Calculated properties

crystal  symmetry  system  functional  remark  result  measured
tetragonal LaO$_6$Sc$_2$Y  P4/mmm  -  DFT-LDA  -  hole effective mass m$_h$* harmonically averaged over directions 0.701 m₀  -
cubic perovskite PbSnO3  Pm-3m  -  optB88-vdW  -  mean atomic volume 14.4 A^3/atom  PbSnO3 (Fd-3m): volume = 15.39 Å³/atom (diffraction)
rock-salt silver(I) chloride  -  -  DFT-LDA  -  m$_e$* 0.25 m₀  electron mass = 0.43 m_e (polaron mass, cyclotron resonance)
hexagonal MoN$_3$W$_2$  P$\bar{6}$m2  -  SevenNet-l3i5 (machine-learned potential)  -  C$_{44}$ 69.73 GPa; ν$_H$ 0.380; aggregate compressional wave velocity V$_P$ 6.146 km s⁻¹; S-wave velocity of the polycrystalline material 2.708 km s⁻¹; Debye temperature from elastic constants 417.0 K  -
InGa3Se2S2  P3m1  +2.4% biaxial strain in the (10-10) plane  PBE+D3(BJ)  -  c lattice constant 16.27 Å; calculated density 4.514 g/cm^3; nearest-neighbor distance averaged over all atoms 2.454 Å; shortest bond length from S to its first coordination sphere 2.386 Å; longest S bond length in the first coordination shell 2.517 Å; (10$\bar{1}$0) out-of-plane strain -0.867 %  -
monoclinic O$_5$SbTa  P2/m  -  MACE-MPA-0 (machine-learned potential)  without LO-TO splitting  highest phonon wavenumber at q = 0 (without LO–TO splitting) 857 1/cm  -
chalcopyrite AIS  I$\bar{4}$2d  ε$_{biax}$ = -1% in the (110) plane  GGA-PBEsol  -  minimum optical phonon frequency ω$_{min}$ at the Γ point (imaginary modes negative) 31.05 1/cm  -
tetragonal ordered HfSn$_{0.5}$Si$_{0.5}$O$_4$  I$\bar{4}$m2  ε$_{biax}$ = +4.5% in the (100) plane  r²SCAN  -  c lattice constant 6.665 Å; calculated density 6.930 g/cm^3; nearest-neighbor distance averaged over all atoms 1.851 Å; shortest bond length from Sn to its first coordination sphere 1.948 Å; longest Sn bond length in the first coordination shell 1.957 Å; (100) out-of-plane strain -3.255 %  -
orthorhombic ordered NbW$_{0.5}$Mo$_{0.5}$Se$_4$  Pmm2  (010)-plane biaxial strain: +1%, cell clamped out of plane  GFN1-xTB (tight binding)  -  near-Fermi-level density of states (DOS, window half-width ≈ 0.4 eV) 0.615 states/eV per atom; strain energy 1.619 meV atom⁻¹; half-trace of the in-plane stress tensor (compression negative) 1.194 GPa  -
orthorhombic ordered InSe$_{0.5}$S$_{0.5}$  Pmn2$_1$  -  GGA-PBE  -  m$_e$* 0.33 m₀  -
fluorite zirconium dioxide  -  -  r²SCAN  -  mean atomic volume 11.0 A^3/atom  volume = 10.99 Å³/atom (diffraction)
tetragonal ordered MgGe$_{0.5}$Si$_{0.5}$N$_2$  I$\bar{4}$  at 2.5 GPa  PET-OMAD-S (machine-learned potential)  -  mean atomic volume 11.0 A^3/atom  -